Calculated properties

Compound  Symmetry  Case  Theory  Result  lab value
NaAgGa2O4  I-4  -  r2SCANh  calculated smallest valence-to-conduction band separation at the same k-point 2.58 eV; mass density 5.26 g/cm3; energy relative to competing phases 42 meV atom⁻¹  -
aragonite-type neodymium orthoborate  -  -  r2SCAN+rVV10  volume per atom 11.6 Å³/atom  volume = 11.73 Å³/atom (diffraction)
ZnGa₂GeN₄  I-42m, #121  -  the Bethe-Salpeter equation for an X-ray absorption spectrum (on r2SCAN's bands)  N K-edge XANES first-peak cross section (BSE) 3.18 Mb  -
Sc₂CSb (10-10) surface  P6₃/mmc, #194  -  DFT-r2SCAN  work function φ 3.72 eV  -
Sc₃AuO (121) surface  Imma, #74  -  r2SCAN+rVV10  γ_surf 1.81 J/m2  -
Sr4BiI5  C2/m  -  r2SCAN+rVV10  net spin moment 0.00 Bohr magnetons per atom  -
Mg₂InN  P6₃/mmc, #194  -  DFT-r2SCAN  current spin polarization (I_maj − I_min)/(I_maj + I_min) 0.00 %; minimum plasma frequency over all directions 2.03 eV; highest Drude plasma frequency along any direction 5.80 eV; ρ × λ 18.7 10⁻¹⁶ Ω m²; best-axis resistivity scaling figure of merit ρ_0 × λ 14.1 10⁻¹⁶ Ω m²; resistivity scaling figure of merit ρ_0 × λ (worst axis) 54.9 10⁻¹⁶ Ω m²  -
WO₃ (tungsten(VI) oxide)  P4/nmm, #129  (001)-oriented surface  DFT-r2SCAN  ionization potential 7.91 eV  -
Mn₆AlGe  P4/mmm, #123  -  r2SCAN+DMFT at 600 K with a fixed double counting  relative change in resistivity for a tenfold reduction in the assumed scattering rate 0.00 %; thermoelectric power factor S²σ of the paramagnetic phase at 600 K from DMFT 0.1 μW/(cm K²); κ_e(600 K) from paramagnetic DMFT 8.0 W/mK  -
RbBa4Sb3O  I4/mcm  -  DFT-r2SCAN  compression modulus 26 GPa  -
ZrTi₂N  P6₃/mmc, #194  -  DFT-r2SCAN  formation energy from the elements -0.99 eV atom⁻¹  -
Li12ZnNb14O42  P1  -  DFT-r2SCAN  compression modulus 117 GPa  -